Computed values

Compound & Symmetry & System & Method & K$_0$ [GPa] & expt. \\
\hline
cubic PbTiO3 & Pm-3m & started as Pm-3m & MACE-MPA-0 (machine-learned potential) & 176 & PbTiO3 (tetragonal perovskite, P4mm): bulk modulus = 82.4 GPa (powder, 298 K, Birch-Murnaghan fit, K0' fixed at 4, diamond-anvil X-ray diffraction) \\
Ba2OsAlS6 & Fm-3m & - & DFT (r2SCAN) & 83 & - \\
LaInSeTe & R3m & - & DFT-PBE & 31 & - \\
Mn$_2$FeNi$_5$ & Pmmm & - & MEAM (force field) & 172 & - \\
ScGa$_2$N$_3$ & Cm & - & PET-MAD-S 1.6 (machine-learned potential) & 166 & - \\
alpha-Fe & - & - & revTPSS & 227 & bulk modulus = 160 GPa (approximate value) \\
ordered Sn$_{0.25}$Si$_{0.75}$C & P3m1 & - & DFT-PBEsol & 193 & - \\
Al4PAs2Sb & Pm & - & DFT-PBEsol & 69 & - \\
wurtzite CdO & P6$_3$mc & - & DFT (r2SCAN) & 101 & CdO (monteponite, Fm-3m): bulk modulus = 148 GPa (298 K, isothermal, K' fixed at 4) \\
ordered AlSe$_{0.75}$S$_{0.25}$ & P3m1 & keeping the Ga$_4$Se$_3$S lattice & PET-MAD-S 1.6+D3(BJ) (machine-learned potential) & 36 & - \\
CdZn$_3$S$_2$Se$_2$ & R3m & - & Stillinger-Weber (force field) & 73 & - \\
fluorite-type LaH2 & Fm-3m & - & DFT-PBEsol & 67 & bulk modulus = 66.7 GPa (at room temperature, by high-pressure x-ray diffraction) \\